Simulation summary

PdPb2 in I4/mcm, +1% biaxial strain in the (001) plane
functional: PET-OMat-S (machine-learned potential)
E_strained − E_unstrained: 1.170 meV/atom
average of the two in-plane principal stresses (tension taken as positive): 0.691 GPa

HfTiC2 in #123
functional: PBEsol
C13: 108.0 GPa
C33: 552.8 GPa
C44: 168.4 GPa
VRH Poisson's ratio: 0.207
longitudinal wave velocity of the polycrystalline aggregate: 7.344 km/s
aggregate shear-wave velocity V_S: 4.465 km/s

InGa7Se8 in #156, [1-100], [0001] shear strain component = +3.6%
functional: RPBE+D3
effective mass of electrons: 0.13 m₀

Pt
functional: PBE
bulk modulus B: 249 GPa
experimental value: bulk modulus = 278.3 GPa (fcc)

InYAl2N4 in #111
functional: PW91
V/N: 14 Å^3/atom

Pd3AlPb2Br2 in #44
functional: LDA
V/N: 22 Å^3/atom

Sc4InN5 in #166, +1.6% (0001) biaxial strain, out-of-plane dimension fixed
functional: PBE
mean NN distance: 2.292 Å
d_min(In–first shell): 2.352 Å
distance from In to its farthest first-shell neighbor: 2.352 Å

BaSrZr2O6 in #123
functional: PBE
remark: doubtful
hole effective mass (harmonic mean over directions): 1.270 m₀

ZrSi5N8 in Pm, on the lattice of GeSi5N8
functional: PBE
hole effective mass (harmonic mean over directions): 1.253 m₀

HgZn3S4 in P3m1
functional: PBE
calculated band gap E_g: 0.8 eV

Zn2SSe in #160
functional: PBE
effective mass of electrons: 0.13 m₀

In3GaSe3S in #156, P = 2 GPa
functional: PET-OMat-S+D3(BJ) (machine-learned potential)
min. optical phonon freq. at Γ (imag. as negative): 26.89 1/cm

GaAs, +2.4% (110) biaxial strain, out-of-plane dimension fixed
functional: LDA
E_strained − E_unstrained: 13.88 meV/atom
average of the two in-plane principal stresses (tension taken as positive): 3.919 GPa

RuWCN in #187, P = 9 GPa
functional: PBEsol
volume change: -2.413 %

Pt4Pd in #166
functional: EAM (force field)
VRH shear modulus G: 63.38 GPa
isotropic Young's modulus in the Voigt–Reuss–Hill (VRH) scheme: 176.6 GPa
C11: 373.4 GPa
C12: 234.9 GPa
C13: 221.3 GPa
C33: 369.9 GPa

NiPS3 in C2/m, +1% biaxial strain in the (001) plane, other dimensions held
functional: PBE+D3(BJ)
highest spin moment of any atom: 1.092 μB
E_strained − E_unstrained: 1.880 meV/atom
average of the two in-plane principal stresses (tension taken as positive): 1.834 GPa
experimental value: unstrained NiPS3 (C2/m): ordered moment = 1.05 μB (for Ni, by neutron diffraction)

Ruddlesden–Popper LiLaTiO4, -2.25% (001) biaxial strain, out-of-plane dimension fixed
functional: PET-OMAD-S (machine-learned potential)
remark: doubtful: it relaxed to a cell whose proportions differ from the given one's by over 8%
E_strained − E_unstrained: 11.26 meV/atom
average of the two in-plane principal stresses (tension taken as positive): -7.884 GPa

Ge6SiO8 in #186
functional: PBEsol
D_calc: 4.120 g/cm³
mean NN distance: 1.825 Å
length of lattice vector a: 6.972 Å
unit-cell edge length c: 11.33 Å
average nearest-neighbor distance at the 2-coordinate Ge site: 1.917 Å

Ba2CaZr3O9 in #164
functional: SCAN
remark: doubtful: it includes the strain energy of another functional's geometry
ΔE_f: -3.6 eV atom⁻¹

Co in Fm-3m, spins alternating (111) planes
functional: LDA
remark: doubtful: it includes the strain energy of another functional's geometry
energy relative to the ferromagnetically initialized state: 236.6 meV per Co atom

CaMg14Nb in #187, -0.8% isotropic strain within the (0001) plane
functional: PET-OMat-S (machine-learned potential)
E_strained − E_unstrained: 0.853 meV/atom
average of the two in-plane principal stresses (tension taken as positive): -0.744 GPa

O3-NaCoO2 in #166
functional: PBEsol
remark: without LO-TO splitting
top zone-centre optical mode: 577 1/cm
experimental value: highest zone-centre phonon = 586.4 cm⁻¹ (alpha, three-layer hexagonal cell, powder, 300 K, Raman)

InP in #129
functional: LDA
remark: doubtful
electronic DOS in a window of about ±0.2 eV centered on the Fermi energy: 0.276 states/eV per atom

HfSnSe2Te2 in #6, -1.2% isotropic strain within the (100) plane
functional: r2SCAN+D3(BJ)
electronic DOS in a window of about ±0.2 eV centered on the Fermi energy: 0.168 states/eV per atom
E_strained − E_unstrained: 2.994 meV/atom
average of the two in-plane principal stresses (tension taken as positive): -1.356 GPa

Hf2ZrTiSe8 in #164, +2.4% (0001) biaxial strain, out-of-plane dimension fixed
functional: optB88-vdW
E_strained − E_unstrained: 11.90 meV/atom
average of the two in-plane principal stresses (tension taken as positive): 3.014 GPa

BiSbSe2Te, atomically thin sheet
functional: HSE06@PBE
VBM depth below vacuum: 5.8 eV

Cd2HgSTe2 in #156
functional: PBEsol
V/N: 31 Å^3/atom

marcasite RuP2
functional: PBE
V/N: 15 Å^3/atom
experimental value: volume = 14.42 Å³/atom (diffraction)

AlP in P63/mmc
functional: rev-vdW-DF2
D_calc: 1.920 g/cm³
mean NN distance: 2.273 Å
length of lattice vector a: 3.938 Å
unit-cell edge length c: 7.467 Å
average nearest-neighbor distance at the 3-coordinate Al site: 2.273 Å
experimental value: AlP (cubic, F-43m): density = 2.4 g/cm³ (300 K)

B2 NiAl in #221, ε = -2.4% along [001], all other strain components zero
functional: PBEsol
electronic DOS in a window of about ±0.2 eV centered on the Fermi energy: 0.403 states/eV per atom
average Fermi velocity: 7.486 10⁵ m/s
E_strained − E_unstrained: 5.018 meV/atom
uniaxial stress (tension positive): -5.740 GPa

PtGe2 in #58
functional: PBEsol
V/N: 17 Å^3/atom
experimental value: volume = 17.39 Å³/atom (diffraction)

Pb2AlTaO6 in #123
functional: SevenNet-l3i5+D3(BJ) (machine-learned potential)
C44: 98.90 GPa
VRH Poisson's ratio: 0.265
longitudinal wave velocity of the polycrystalline aggregate: 5.686 km/s
aggregate shear-wave velocity V_S: 3.213 km/s
θ_D from elastic constants: 460.3 K